## paraelectric LiNbO3 in R-3c, +1% uniaxial strain along [1-100]
GGA-PBEsol results
avg. transverse strain ε_T: -0.244 %

## ordered Sn₁.₅Si₁.₅Ge₂C in Pmm2, #25, +2% biaxial strain in the (100) plane
r²SCAN results
V/N: 20.6 Å³ per atom

## plumbous oxide, 2D sheet, +6% uniaxial strain in its plane, at right angles to a shortest lattice vector, other dimensions held
HSE06 results
theoretical VBM–CBM gap: 3.12 eV

## PbSi₁₁ in Cm, #8
GGA-PBEsol results
remark: doubtful: it includes the strain energy of another functional's geometry
E_form: 0.11 eV/atom

## ordered W₀.₂₅Mo₀.₇₅S₂ in Pmm2, #25
GLLB-SC results
remark: doubtful
electron effective mass m*: 0.75 m0

## CoNiSi₂W₈ in P422, #89, -1.5% biaxial strain in the (001) plane
GGA-PBEsol results
(001) out-of-plane strain: 1.220 %

## lead(II) zirconate in Pm3̄m, #221, on the lattice of PbTiO3
GLLB-SC results
harmonic average of the effective mass of holes over crystal directions: 0.460 m0

## S₃Se₃Sn₂Ti, 2D sheet
GGA-PBE results
remark: doubtful
E_vac − E_VBM: 6.08 eV

## FeS₄Ta in P6̄m2, #187, +3% biaxial strain in the (0001) plane
rev-vdW-DF2 results
(0001) out-of-plane strain: -1.526 %

## ordered Hg₀.₂₅Zn₀.₇₅S₀.₇₅Te₀.₂₅ in Cm, #8
HSE06+D3(BJ)-ATM results
theoretical VBM–CBM gap: 0.92 eV

## Sn2S3Se in P3m1, on the lattice of W2S3Se
PBE+D3(BJ) results
remark: doubtful
mean distance between the tin site and the 6 closest atoms: 2.655 Å

## TiSSe, sheet
MS2 results
DOS near E_F (about ±0.2 eV): 0.135 states/eV per atom

## AsBP₂Sb₂ in Cm, #8
LDA results
E_form: 0.21 eV/atom

## AlIn₂Sb₃ in P3m1, #156
LDA results
G_H: 25.39 GPa
modulus of elasticity (Hill average): 64.98 GPa
C11: 87.44 GPa
C12: 32.42 GPa
C13: 27.36 GPa

## AgTlI2 in P4/mmm, on the lattice of KTlI2
HSE06@PBE results
theoretical minimum direct band gap: 2.028 eV

## 2H-tungsten(IV) selenide
GFN1-xTB (tight binding) results
G_H: 40.08 GPa
modulus of elasticity (Hill average): 96.76 GPa
C11: 183.2 GPa
C12: 24.13 GPa
C13: 11.85 GPa
experiment: WSe2 (P63/mmc): Young's modulus 258.6 GPa (monolayer)

## 4H-SiC in P63mc
HSE06@PBE results
theoretical VBM–CBM gap: 3.17 eV
experiment: band gap 3.27 eV (4H)

## wurtzite boron nitride, +2% uniaxial strain along [0001]
r²SCAN results
wavenumber of the lowest-lying optical phonon at the Brillouin zone centre (negative if imaginary): 483.0 cm⁻¹
one-third of the trace of the high-frequency dielectric tensor: 4.495
experiment: unstrained BN (F-43m): electronic permittivity 4.46

## CoMgO₂ in R3m, #160
GGA-PBE results
remark: not the ground state
V/N: 11.9 Å³ per atom

## CoNi₂ in P3̄m1, #164, +6.75% shear strain between [1-100] and [0001]
LDA results
DOS near E_F (about ±0.2 eV): 1.206 states/eV per atom
mean Fermi speed: 3.033 10⁵ m/s
electron spin polarization in an energy window around E_F: -74.39 %
largest local magnetic moment (spin contribution): 1.755 Bohr magnetons

## TaMoIr2 in P4/mmm
GGA-PBE results
DOS near E_F (about ±0.2 eV): 0.691 states/eV per atom
mean Fermi speed: 5.823 10⁵ m/s

## HfTiN2 in Pmmn, +1.5% biaxial strain in the (001) plane
GGA-PBEsol results
theoretical VBM–CBM gap: 0.00 eV

## BrPSc₂ in P4/mmm, #123, at 8 GPa
GGA-PBEsol results
V/N: 16.7 Å³ per atom

## GaInN₃Y in C2/m, #12, at 12 GPa
GGA-PBE results
harmonic average of the effective mass of holes over crystal directions: 0.616 m0

## Bi₂GeTe₄, 2D sheet, +1.5% biaxial strain in its plane
GGA-PBEsol results
remark: doubtful
EA: 5.24 eV

## Mn₂Ta Laves phase
GGA-PBEsol results
ρ_calc: 12.70 g cm⁻³
mean nearest-neighbour (NN) spacing: 2.476 Å
unit-cell parameter a: 4.747 Å
cell length c: 7.793 Å
mean distance between the tantalum site and the 16 closest atoms: 2.815 Å
experiment: a = 4.806, c = 7.952 Å (diffraction)

## MnHg2Ga2 in Fmmm
vdW-DF-C09 results
remark: not the ground state
V/N: 19.5 Å³ per atom

## AlB₃Ga₂N₆ in P6̄, #174
PET-OMAD-S+D3(BJ) (machine-learned potential) results
remark: without LO-TO splitting
maximum zone-center phonon frequency (no LO-TO splitting): 1358 cm⁻¹

## ordered MoSe₁.₅Te₀.₅ in Pmm2, #25
PBE+D3(BJ) results
harmonic average of the effective mass of holes over crystal directions: 1.120 m0

## MnO₄Ti in Cmmm, #65
GGA-PBE results
E_form: -2.34 eV/atom

## Fe₂Ni in I4/mmm, #139, started as Fmmm
GGA-PBE results
V/N: 11.5 Å³ per atom

## ordered Sn₀.₂₅Si₀.₆₂₅Ge₀.₁₂₅ in P3m1, #156, +1% uniaxial strain along [11-20]
GFN1-xTB (tight binding) results
E_strain: 0.502 meV atom⁻¹
tension-positive uniaxial stress: 0.692 GPa